Simulation summary

When Au4MoTe4 (P1, no. 1) is calculated with r²SCAN+rVV10, the atomic volume is 23.7 A^3/atom.
When SiC2F8 (C2) is calculated with optB86b-vdW, the atomic volume is 14.4 A^3/atom.
We ran r²SCAN+U+rVV10 on Sn3O4 (P21/c, no. 14) and found that its atomic volume is 16.1 A^3/atom.
When Bi2SbSe5 (P2/c) is calculated with r²SCAN+rVV10, the atomic volume is 28.5 A^3/atom.
We ran DFT-r2SCAN on MnCoIrSi (F-43m, no. 216) and found that its atomic volume is 12.7 A^3/atom.
We ran DFT-r2SCAN on AlNbO3 (P-6m2, no. 187) and found that its atomic volume is 10.2 A^3/atom.
We ran DFT-r2SCAN on Zn4HfN4 (Pnma, no. 62) and found that its atomic volume is 12.0 A^3/atom.
We ran DFT-r2SCAN on VPd5 (I41/amd, no. 141) and found that its atomic volume is 14.7 A^3/atom.
When RuWO4 (P-421m, no. 113) is calculated with DFT-r2SCAN, the atomic volume is 10.8 A^3/atom.
We ran DFT-r2SCAN on TaFeAl2 (C2/m, no. 12) and found that its atomic volume is 14.4 A^3/atom.
We ran r²SCAN+D4 on BiSe3 (P-31m, no. 162) and found that its atomic volume is 35.0 A^3/atom.
When TiSi2N4 (Pnma, no. 62) is calculated with DFT-r2SCAN, the atomic volume is 10.0 A^3/atom.
When NaNbVI6 (P42/m, no. 84) is calculated with DFT-r2SCAN, the atomic volume is 36.2 A^3/atom.
When Fe2Ga3Al5 (P21, no. 4) is calculated with DFT-r2SCAN, the atomic volume is 16.1 A^3/atom.
When ScRhCu2 (P3, no. 143) is calculated with DFT-r2SCAN, the atomic volume is 14.1 A^3/atom.
When NiPd6InTe (I4/mmm, no. 139) is calculated with DFT-PBEsol, the atomic volume is 15.7 A^3/atom.
We ran r²SCAN+rVV10 on MgW2CoP4 (P-6m2, no. 187) and found that its atomic volume is 14.6 A^3/atom.
We ran r²SCAN+rVV10 on VBi3 (Pnma, no. 62) and found that its atomic volume is 29.4 A^3/atom.
When Ni3(PO4)2 (P21/c) is measured, the volume is 10.65 Å³/atom (diffraction). When Ni3(PO4)2 (Cmce) is calculated with r²SCAN+U, the atomic volume is 9.7 A^3/atom.
We ran DFT-r2SCAN on FeGaGe2 (P-3m1, no. 164) and found that its atomic volume is 18.7 A^3/atom.
We ran DFT-HSE06 on ZrTa2O6 (P21/c) and found that its atomic volume is 11.9 A^3/atom.
When Ti4Fe2Pd3Sn4 (P42/nmc, no. 137) is calculated with DFT-r2SCAN, the atomic volume is 18.2 A^3/atom.
When La2AlSe5 (P21/m, no. 11) is calculated with r²SCAN+rVV10, the atomic volume is 27.1 A^3/atom.
When Mg2Si3Te4S4 (I-42m, no. 121) is calculated with r²SCAN+rVV10, the atomic volume is 32.4 A^3/atom.
We ran DFT-r2SCAN on Ir4Ge3 (I4/mmm, no. 139) and found that its atomic volume is 15.6 A^3/atom.
We ran r²SCAN+rVV10 on BaFe2GeSe6 (P4212, no. 90) and found that its atomic volume is 28.9 A^3/atom.
When Nd2Zr3N3 (P21/m, no. 11) (spin-restricted) is calculated with DFT-r2SCAN, the atomic volume is 17.5 A^3/atom.
When W3S7 (R-3m, no. 166) is calculated with r²SCAN+rVV10, the atomic volume is 17.8 A^3/atom.
When ScZrPS6 (C2/c, no. 15) is calculated with r²SCAN+rVV10, the atomic volume is 24.2 A^3/atom.
When LaBiZnO4 (P21/m, no. 11) is calculated with r²SCAN+rVV10, the atomic volume is 15.6 A^3/atom.
When BaCr5Fe3 (Amm2, no. 38) is calculated with DFT-r2SCAN, the atomic volume is 18.5 A^3/atom.
When Sr2Co2N3 (P-4m2) is calculated with DFT-r2SCAN, the atomic volume is 15.3 A^3/atom.